Calculated properties

rev-vdW-DF2 predicts that Pb substituting for Sb (site 1 of 2) in GeSb2Te4 in R3m (1 in 8) has an a of 4.268 angstrom, a cell length c of 41.55 angstrom, a ⟨d⟩ from the doped site to its 6 NNs of 3.186 angstrom and a volume change per atom of 0.171 %.
DFT-PBEsol gives B1 KCl an a of 6.217 angstrom, a density of 2.061 g/cm³, an average nearest-neighbour interatomic distance of 3.108 angstrom and a separation of the closest pair of atoms of 3.108 angstrom. Measurements on it find a = 6.29 Å (298 K) and a density of 1.988 g/cm³ (sylvite, 298 K).
DFT-r2SCAN gives a phosphorus dopant on an oxygen site (next to 3 Ni) in Ni3Zn2O8 in P63mc, hexagonal (1 in 16) an a of 5.767 angstrom, a cell length c of 9.607 angstrom and a volume change per atom of 9.370 %.
DFT-PBEsol predicts that Co substituting for Cu in NaCuSe in P4/nmm (1 in 8) has an a of 4.011 angstrom, a cell length c of 6.848 angstrom, a ⟨d⟩ from the doped site to its 4 NNs of 2.471 angstrom and a volume change per atom of -0.185 %.
DFT-PBEsol gives Ag5O6I in R-3c, rhombohedral an a of 5.829 angstrom and a cell length c of 32.56 angstrom. Measurements on it find a = 5.937, c = 32.147 Å (diffraction).
DFT-PBE gives Pt substituting for Co in SrCo2As2 in I4/mmm (1 in 10) an a of 4.008 angstrom, a cell length c of 11.64 angstrom, a ⟨d⟩ from the doped site to its 4 NNs of 2.503 angstrom and a volume change per atom of 1.596 %.
DFT-r2SCAN gives an indium dopant on a cadmium site in CdCr2Se4 in I41/amd, tetragonal (1 in 4) an a of 7.677 angstrom, a cell length c of 10.83 angstrom, a ⟨d⟩ from the doped site to its 4 NNs of 2.617 angstrom and a volume change per atom of 1.061 %.
DFT-PBEsol predicts that InAlSb2 in R3m, rhombohedral has an a of 4.480 angstrom and a cell length c of 21.94 angstrom.